Simulation summary

Crystal; Symmetry; Case; expt.; Functional; Remark; Result
fcc Cu; -; H(i)^{0}, supercell of 27 atoms; -; PBEsol; -; maximum host-atom displacement 0.039 Å
MgZnI4; P2/m; sheet, 1 layer; -; PBE+D3(BJ); -; "average distance from each atom to its closest neighbor 2.870 Å; vertical height h between the lowest and highest atoms 3.353 Å; cell length a 4.076 Å; lattice parameter b 7.078 Å"
ilmenite BiNaO3; -; Mg(Na), sublattice concentration 1/6; -; r2SCAN; -; theoretical electronic gap between occupied and empty levels 0.000 eV
monoclinic ReSe4W; Cm, monoclinic; -; -; PBE+rVV10L; doubtful: it includes the strain energy of another functional's geometry; E_form -0.32 eV/atom
trigonal LiSbTe2; P-3m1, trigonal; -; -; PBE; -; conduction-band effective mass 0.13 m_0
orthorhombic Cd3S3SeZn; Ima2, orthorhombic; Al(Zn), sublattice concentration 1/4; -; PBEsol; -; "theoretical largest Eg near the Fermi energy 0.890 eV; theoretical electronic gap between occupied and empty levels 0.000 eV"
monoclinic C3Ge6Si; Cm, monoclinic; -; -; LDA; -; "mean Si–neighbor distance (4 nearest neighbors) 2.102 Å; mean C–neighbor distance (4 nearest neighbors) 2.022 Å"
γ-O7Si2Y2(010); -; 10.8-Å-thick slab; -; HSE06@PBE; -; theoretical band-gap energy 5.84 eV
monoclinic Hf2S3Se3Zr; Cm, monoclinic; -; -; PBE+D3(BJ); without LO-TO splitting; ω_max(Γ) 310 cm^-1
orthorhombic GeSc2Se2Te2(100); Imm2, orthorhombic; 8.4-Å-thick slab; -; LDA; -; ionization energy 4.76 eV
orthorhombic AlAsGaN; Pmm2, orthorhombic; -; -; r2SCAN; doubtful: it includes the strain energy of another functional's geometry; mixing energy relative to Ga2AsN and Al2AsN in the P-4m2 structure -7.861 meV atom⁻¹
spinel CdAl2O4; Fd-3m; -; formation enthalpy = -1917 kJ/mol, or -2.838 eV/atom (298 K, Kubaschewski's thermochemical tables); LDA; -; E_form -2.78 eV/atom
1T-HfSe2; -; isolated sheet, 2-layer slab; -; CHGNet 0.3.0+D3(BJ) (machine-learned potential); -; energy of cleavage 0.46 J/m^2
Al2InGaO6; R3; -; -; PBEsol; -; "volumetric mass density 5.720 g/cm^3; average distance from each atom to its closest neighbor 1.911 Å; cell length a 5.021 Å; c 13.34 Å; mean In–neighbor distance (6 nearest neighbors) 2.180 Å; mean Ga–neighbor distance (6 nearest neighbors) 2.015 Å"
triclinic Sb4SeTe5; P-1, triclinic; v(Sb)^{0} (next to 2 Se and 4 Te), relative to the pure elements, supercell of 30 atoms; -; PET-OMat-S+D3(BJ) (machine-learned potential); -; energy of formation 1.41 eV
A15 CoV3; -; Fe(Co), sublattice concentration 1/8; -; PBEsol; -; "cell length a 4.588 Å; mean distance between the dopant and its 12 nearest neighbours 2.557 Å; relative change in volume per atom 0.088 %"
trigonal Cd6S5Se; P-3m1, trigonal; P(S) (site 2 of 3), sublattice concentration 1/15; -; r2SCAN+rVV10; doubtful; mean density of states in a window of roughly ±0.4 eV centred on EF 0.147 states/eV per atom
monoclinic S4Se2Sn3Te2Ti; Cm, monoclinic; -; -; r2SCAN; doubtful: it includes the strain energy of another functional's geometry; E_form -0.56 eV/atom
monoclinic P2PtSe6Sn; C2, monoclinic; isolated sheet, 1-layer; -; r2SCAN; -; E_vac − E_CBM 4.48 eV
MgZnNi4O8; I-4; -; -; PBEsol; -; mean atomic volume 9.8 Å^3/atom
alpha-cristobalite O2Si; -; -; O2Si (phase not stated): band gap = 9.0 eV (indirect); HSE06@PBE; -; "theoretical largest Eg near the Fermi energy 7.526 eV; theoretical electronic gap between occupied and empty levels 7.526 eV"
rhombohedral B6P; R-3m, rhombohedral; C(B) (next to 5 B and 1 P), sublattice concentration 1/24; -; PBE; -; energy of substitution 2.93 eV
rhombohedral CGeSi2(11-20); R3m, rhombohedral; 6.7-Å-thick slab; -; r2SCAN; doubtful: it includes the strain energy of another functional's geometry; surface formation energy 0.71 J/m^2
wurtzite BeO; P63mc; (10-10) surface, 4.7 Å film; -; PBEsol; -; "average distance from each atom to its closest neighbor 1.517 Å; film thickness (nucleus to nucleus) 3.458 Å; shortest interatomic contact 1.513 Å"
α-CaF2(111); -; 12.7-Å-thick slab; surface energy = 0.45 J/m² (single crystal, (111) face, low temperature, cleavage); WC; doubtful: it includes the strain energy of another functional's geometry; surface formation energy 0.44 J/m^2
trigonal Al6As5P; P31m, trigonal; -; -; PET-MAD-S 1.6 (machine-learned potential); -; E_form -0.63 eV/atom
Fe2CoNiB2; Fmm2; (110) surface, 7.1 Å film; -; PBEsol; -; work function 4.63 eV
monoclinic CoRuSi2; P2_1, monoclinic; -; -; PBE; -; "mean density of states in a window of roughly ±0.2 eV centred on EF 0.468 states/eV per atom; spin polarisation near the Fermi level -16.90 %; highest spin magnetic moment among all atomic sites 0.688 μ_B"
CrCo; P4/mmm; (110) surface, 8.6 Å film; -; MEAM (force field); -; surface formation energy 1.90 J/m^2
RhTe2; Pa-3; neutral Rh-on-Te antisite, 24-atom cell, Te-rich; -; LDA; doubtful: it includes the strain energy of another functional's geometry; energy of formation 3.60 eV
cubic GeMn3(111); Pm-3m, cubic; 8.3-Å-thick slab; -; PBE; -; work function 4.50 eV
monoclinic GaPRu2(100); P2_1, monoclinic; 14.3-Å-thick slab; -; PBEsol; -; work function 4.63 eV